How well do first-principles methods describe TbTe (Fm-3m)?

Formation energy: expt.: -340 kJ/mol, or -1.762 eV/atom (formation enthalpy, powder, 298 K, EMF of concentration cells) | calculated: DFT (PBEsol) -1.366 eV/atom; r2SCAN+rVV10 -1.559 eV/atom; DFT (PBE) -1.311 eV/atom; r2SCAN meta-GGA -1.542 eV/atom
Lattice constant a: expt.: 6.137 Å (diffraction); 6.102 Å (diffraction); 6.11 Å (diffraction); 6.101 Å (NaCl type) | calculated: DFT (PBEsol) 6.148 Å
Volume: expt.: 28.89 Å³/atom (diffraction); 28.51 Å³/atom (diffraction); 28.40 Å³/atom (diffraction) | calculated: r2SCAN+rVV10 29.03 Å³/atom; MACE-MPA-0 (machine-learned potential) 29.47 Å³/atom; DFT (PBEsol) 28.19 Å³/atom; r2SCAN meta-GGA 29.34 Å³/atom; DFT (PBE) 29.53 Å³/atom